Computed values

* AgInCl4 (C2/m): DFT-LDA bulk modulus B0 24 GPa
* ordered PbSe0.5Te0.5 (Pm), -1.5% isotropic strain within the (010) plane: GGA-PBE hole eff. mass (directional harmonic avg.) 0.123 m₀, average in-plane stress (tensile positive) -1.140 GPa
* PbLa2ZrO6 (R32): MACE-MPA-0 (machine-learned potential) formation enthalpy -2.81 eV per atom
* SrZrO2Se (P4/mmm), at the lattice parameters of SrZrO2S: LDA (VWN) calculated smallest valence-to-conduction band gap at the same k-point 1.925 eV
* YSi2NbO8 (I-4): GGA-PBEsol mean atomic volume 9.9 A^3/atom
* pseudobrookite-type magnesium dititanate, +2.25% shear, axes [010] and [001]: GGA-PBEsol avg. NN distance rNN 1.884 Å, shortest O–neighbor distance in the first coordination shell 1.805 Å, longest O bond length in the first coordination shell 2.225 Å
* Bi2FeAlO6 (R-3), +2% biaxial strain in the (0001) plane: r²SCAN magnetic moment 0.50 μB per atom
* wurtzite beryllium oxide, +1.6% strain along the [0001] axis, no transverse cell relaxation: GW (G₀W₀@LDA) calculated smallest valence-to-conduction band gap at the same k-point 10.49 eV; vs experiment: unstrained BeO (wurtzite, P63mc): band gap = 10.6 eV
* La2FeAlO6 (Fm-3m): SCAN magnetic moment 0.10 μB per atom
* Co2TiWO8 (Amm2), on the lattice of Co2ZrWO8: r2SCAN+rVV10 magnetic moment 0.67 μB per atom
* TaTi2N3 (P-6m2): r²SCAN DOS within ~0.2 eV of EF 0.258 states/eV per atom, degree of spin polarisation around EF -62.02 %, maximum site-projected spin moment 0.690 μB
* β-germanium nitride: PBEsol+D3(BJ) calculated smallest valence-to-conduction band gap at the same k-point 1.844 eV
* CdSiN2 (R3m), -1% biaxial strain in the (0001) plane: GGA-PBEsol lattice constant a 3.101 Å, lattice parameter c 17.22 Å, density ρ 5.853 g cm⁻³, avg. NN distance rNN 1.827 Å, shortest Si–neighbor distance in the first coordination shell 1.629 Å, longest Si bond length in the first coordination shell 1.629 Å
* rubidium hexachlorostannate (Rb2SnCl6) (Fm-3m), 1 GPa: GLLB-SC electron effective mass 0.51 m₀
* HfTi2Si2 (I4/mmm), +1.2% isotropic strain within the (110) plane: GGA-PBE out-of-plane strain ε⊥ for the (110) orientation -0.911 %
* titanium (Ti) (Im-3m): r²SCAN density ρ 4.615 g cm⁻³, avg. NN distance rNN 2.818 Å, lattice constant a 3.254 Å, minimum pair distance r_min around Ti sites 2.818 Å; vs experiment: density = 4.35 g/cm³ (β (bcc)), a = 3.32 Å (bcc)